DFT results

## Rb4TiSe4 [P-43m], on the lattice of Cs4TiSe4
HSE06 results
computed E_g (direct): 3.257 eV

## NbBiC2 [P63mc, #186], at 0.5 GPa
HSE06+D3(BJ)-ATM results
computed E_g (direct): 1.396 eV

## wurtzite AlN [P63mc]
GW (G0W0 from LDA) results
computed E_g (direct): 5.659 eV
experimental value: band gap = 6.02 eV (wurtzite, 298 K)

## MoW3S2Se6 [Pm, #6]
HSE06@PBE results
computed E_g (direct): 1.620 eV

## Mo2Se3Te [P3m1, #156], -1% biaxial strain in the (0001) plane
PBE0 results
computed E_g (direct): 2.281 eV
experimental value: Mo2Se3Te (alloy, P63/mmc): optical gap = 1.42 eV (1 layer, photoluminescence peak)

## scandium aluminate [R3c, #161]
r2SCAN results
computed E_g (direct): 5.548 eV

## MoWCa2O8 [C2, #5], -3.6% uniaxial strain along [010]
PBE0@PBE results
computed E_g (direct): 5.824 eV

## elpasolite CLLC, at 4 GPa
HSE06@PBE results
computed E_g (direct): 6.462 eV

## lithium niobate [C2/m, #12]
HSE06@PBE results
computed E_g (direct): 5.639 eV
experimental value: LiNbO3 (R3c): smallest direct gap = 4.12 eV (optical absorption)

## Pb3SeTe2 [P-3m1, #164]
PBE0 results
computed E_g (direct): 1.660 eV

## potassium iodide [P63/mmc, #194], at 3 GPa
GW (G0W0 from PBE) results
computed E_g (direct): 6.082 eV
experimental value: KI (rocksalt, Fm-3m) at ambient pressure: band gap = 6.0 eV

## SiGe [Cm]
PBEsol results
computed E_g (direct): 0.902 eV

## Mg2CdZn3O6 [P3m1], +2.4% biaxial strain in the (11-20) plane, other dimensions held
rev-vdW-DF2 results
computed E_g (direct): 1.071 eV

## SrPbZr2O6 [Pmm2]
HSE06 results
computed E_g (direct): 4.875 eV

## AlIn2Sc2N5 [C2/m, #12], -0.75% uniaxial strain along [010]
r2SCAN results
computed E_g (direct): 2.055 eV

## AlInN2 [P3m1, #156]
GW (G0W0 from PBE) results
computed E_g (direct): 1.517 eV
experimental value: Al0.5In0.5N (alloy, wurtzite, P63mc): optical gap = 2.56 eV (film, sputtered on sapphire, degenerate n-type 10^20-10^21 cm-3, Burstein-Moss shifted)